Benchmark for Rb4ThMo4O16 (C2/c)

Volume
- calculated, r2SCAN: 17.92 Å³/atom
- measured: 17.84 Å³/atom (293 K, diffraction)